FrKBr2 (R-3m), lattice fixed to that of FrKCl2 | HSE06 | theoretical bandgap 5.37 eV
CsYIn2Br3Cl3 (P1) | HISS | speed of sound (shear waves, polycrystal) 0.802 km s⁻¹ | θD from elastic constants 79.04 K
AlTaW4 (Cmmm) | EAM (force field) | K0 218 GPa
potassium hexafluoroniobate(V) (Fm-3m) | PBEsol (remark: without LO-TO splitting) | highest Γ-point phonon frequency 671 cm⁻¹
Sc3As2S (P-3m1) | PET-OMAD-S (machine-learned potential) | GH 55.20 GPa | Hill-averaged Young's modulus 137.1 GPa | elastic stiffness coefficient c11 157.3 GPa | elastic stiffness coefficient c12 44.95 GPa | elastic stiffness coefficient c13 63.09 GPa | elastic stiffness coefficient c33 140.5 GPa
Nb2Pd (I4/mcm) | BEEF-vdW | cell volume per atom 17.8 A^3/atom
HfNi2Si2 (I4/mmm) | PBEsol | D(E) averaged from about 0.2 eV below to about 0.2 eV above EF 0.528 states/eV per atom
In4GeP2S (I-42m) | HSE06 | theoretical smallest direct gap 1.015 eV
TaPt3Zn2 (P4/mmm), on the lattice of VPt3Zn2 | r²SCAN (remark: without LO-TO splitting) | highest Γ-point phonon frequency 235 cm⁻¹
chalcopyrite AISe (I-42d) | LDA (remark: without LO-TO splitting) | highest Γ-point phonon frequency 211 cm⁻¹; vs experiment: highest zone-centre phonon = 219 cm⁻¹ (single crystal, polarised far-infrared reflectivity at room temperature)
MgZnGeS4 (I-4), +1.2% [110] uniaxial strain | mBEEF | theoretical smallest direct gap 3.047 eV
MgTlP (P4/nmm) | r²SCAN (remark: doubtful) | mean nearest-neighbour (NN) spacing 2.818 Å | cell length a 4.453 Å | unit cell dimension c 7.265 Å
Sr2Ge3Al5 (P-4m2) | GAM (remark: doubtful: it relaxed to a cell whose proportions differ from the given one's by over 8%) | ΔHf 0.23 eV atom⁻¹
Ti2Hf3CN4 (P-6m2) | r²SCAN | cell volume per atom 11.3 A^3/atom
Ti2Zn2C (R-3m) | MACE-MPA-0 (machine-learned potential) | GH 41.83 GPa | Hill-averaged Young's modulus 110.9 GPa | elastic stiffness coefficient c11 182.2 GPa | elastic stiffness coefficient c12 70.63 GPa | elastic stiffness coefficient c13 62.31 GPa | elastic stiffness coefficient c33 198.2 GPa
Ca2LaTaO6 (C2/m), strained +2.25% in shear between [100] and [010] | HSE06+BSE (remark: doubtful) | Eb^exc of the direct-exciton ground state 0.590 eV | refractive index n at 589 nm with electron-hole interaction 2.173